DFT results

Compound; Space group; Case; Method; Theoretical E_gap [eV]; lab value
TiSiO4; P2; +3% (100) biaxial strain; B3LYP; 5.8; -
ordered Ga0.5Al0.5N; P3m1; -3% (0001) biaxial strain; revPBE+D3; 2.8; -
RbH8InN4; P4/n; +0.75% biaxial strain in the (001) plane; PBE0@PBE; 4.6; -
AgIn; Pm; biaxially strained by +1.6% in the (001) plane, cell otherwise fixed; LDA; 0.0; -
CdAlInTe4; I-4; -; HSE06@PBE; 2.0; -
SnSi2O6; C222; +1.6% biaxial strain in the (001) plane, other dimensions held; LDA; 3.0; -
face-centered cubic Co; -; -1.2% (001) biaxial strain; PW91; 0.0; unstrained Co (A1, Fm-3m): band gap = 0 eV (metallic, no gap)
CuPt-ordered GaP0.5As0.5; -; -; HSE06@PBE; 1.5; GaP0.5As0.5 (alloy, F-43m): band gap = 2.0 eV (300 K)
CdBiS2Cl; Pnma; -3% (100) biaxial strain; HSE06@PBE; 3.0; -
Sn3SSe5; P3m1; uniaxially strained by -3% along [0001]; HSEsol; 0.9; unstrained Sn3SSe5 (alloy, P-3m1): optical gap = 1.41 eV (300 K, piezoreflectance)
K4CuCrS4; I222; +2% (001) biaxial strain; LDA; 0.0; -
PbC3; P-4m2; same cell size and shape as SnC3; PBE; 0.0; -
Ruddlesden-Popper Sr3Mo2O7; I4/mmm; -; revPBE; 0.0; -
Ba3Au2; R-3; -1% (0001) biaxial strain; PBEsol; 0.0; -
Hf2GeSiO8; I-4; -; HSE06@PBE; 6.4; -
ordered Ge0.25Si0.75; Cm; -; HSE06@PBE; 1.1; -
MoSSe; P-6m2; -; HSE06; 1.2; MoSSe (P3m1): optical gap = 1.78 eV (film, 1 layer, 0 K, photoluminescence of the neutral exciton)
FePd; R-3m; at 1.5 GPa; PBEsol; 0.0; -
La2NiIn5Ga5; I-4m2; +1.6% (001) biaxial strain; WC; 0.0; -
Ga3N2As; I-4m2; -; AM05; 0.0; -
Cd2Si2P3I3; Cm; at 4 GPa; LDA; 0.0; -
ordered Si2.5Ge0.5N4; Pm; -; PBE; 4.1; -
NaMgAs; P4/nmm; biaxially strained by -2.25% in the (001) plane, cell otherwise fixed; GW (G0W0@PBE); 1.9; -
Re3Co5; Pmm2; +2.4% biaxial strain in the (010) plane, other dimensions held; PBEsol; 0.0; -
Al3P2As; P3m1; -; HSE06+D3(BJ); 2.0; -
Ga4NP3; P-4m2; shear strain of +2.25% between the [100] and [001] directions; PBE0@PBE; 1.9; -
spinel MgGa2O4; Fd-3m; -1% biaxial strain in the (001) plane; HSE06@PBE; 4.7; -
rutile HfO2; -; -; PBE; 4.1; HfO2 (phase not stated): band gap = 5.5 eV
LaAg2; Imma; -; r2SCAN; 0.0; -
Tl3Al3P3SbAs2; P31m; at 8 GPa; PBEsol; 0.5; -
TaPtAs2Br2; Pm; uniaxially strained by +1% along [010], zero transverse strain; rev-vdW-DF2; 0.0; -
FePd2PtNi4; P4mm; uniaxially strained by +0.75% along [001]; r2SCAN; 0.0; -